Computed values

Calculations on R8 Si in R-3 (at 2.5 GPa) with SCC-DFTB (tight binding) yield a lowest optical phonon at the zone centre (negative if imaginary) of 130.7 cm⁻¹.
Calculations on B11 TiAg (ε_[100] = +0.75%, uniaxial) with EAM (force field) yield a lowest optical phonon at the zone centre (negative if imaginary) of 85.14 cm⁻¹.
With DFT (PBEsol), we obtain for MgSiO3 in Imm2 (relaxed from the Cm phase) a lowest optical phonon at the zone centre (negative if imaginary) of 175.3 cm⁻¹, a mean electronic relative permittivity of 3.343 and a long-wavelength refractive index (mean over directions) of 1.828. When MgSiO3 (Pbca) is measured, the electronic permittivity is 2.69 (along b, 60 K, polarised infrared reflectance). When MgSiO3 (enstatite) is measured, the refractive index is 1.65 (approximate average index).
Calculations on InGaSb2 in P3m1 with DFT (PBEsol) yield a lowest optical phonon at the zone centre (negative if imaginary) of 30.90 cm⁻¹.
Calculations on Pt2Co3Ge2Si3 in P3m1 with SevenNet-0 (machine-learned potential) yield a lowest optical phonon at the zone centre (negative if imaginary) of 37.32 cm⁻¹.
With DFT (PBE), we obtain for fluorite CdF2 in Fm-3m (under biaxial strain of -2% in the (111) plane) a lowest optical phonon at the zone centre (negative if imaginary) of 176.8 cm⁻¹, a mean electronic relative permittivity of 2.812, a long-wavelength refractive index (mean over directions) of 1.677 and a birefringence (extraordinary less ordinary index) of -0.009. In experiments on unstrained CdF2 (Fm-3m), the electronic permittivity is 2.4 and the refractive index is 1.56 (at 589 nm, 298 K).
Calculations on GaAlP2 in R3m with DFT (PBEsol) yield a lowest optical phonon at the zone centre (negative if imaginary) of 89.83 cm⁻¹.
With MACE-MPA-0 (machine-learned potential), we obtain for coesite (SiO2) (under biaxial strain of -3% in the (001) plane) a lowest optical phonon at the zone centre (negative if imaginary) of 85.46 cm⁻¹.
With PET-OMat-S+D3(BJ) (machine-learned potential), we obtain for CaTiO3 in Pm-3m a lowest optical phonon at the zone centre (negative if imaginary) of -130.3 cm⁻¹.
With DFT (PBEsol), we obtain for Ba4Ta2O9 in P63/m (+2.4% biaxial strain in the (0001) plane, other dimensions held) a lowest optical phonon at the zone centre (negative if imaginary) of 34.59 cm⁻¹.
Calculations on a sheet of SnS2 (ε_biax = +3% in plane) with DFT (PBEsol) yield a lowest optical phonon at the zone centre (negative if imaginary) of 191.9 cm⁻¹.
With PET-MAD-S 1.6 (machine-learned potential), we obtain for Ti3Mo3C2N4 in P-3m1 a lowest optical phonon at the zone centre (negative if imaginary) of 90.32 cm⁻¹.
With MACE-MPA-0 (machine-learned potential), we obtain for AgCo2Sn in F-43m a lowest optical phonon at the zone centre (negative if imaginary) of 55.02 cm⁻¹.
With DFT (PBE), we obtain for TaNb2VO10 in Amm2 a lowest optical phonon at the zone centre (negative if imaginary) of -143.0 cm⁻¹.
Calculations on NiCuAl2 in P4/mmm (under biaxial strain of -1.5% in the (110) plane) with DFT (PBE) yield a lowest optical phonon at the zone centre (negative if imaginary) of 142.8 cm⁻¹.
With SevenNet-0 (machine-learned potential), we obtain for InAl5 in C2/m (remark: doubtful: it relaxed to a cell whose proportions differ from the given one's by over 8%) a lowest optical phonon at the zone centre (negative if imaginary) of 44.04 cm⁻¹.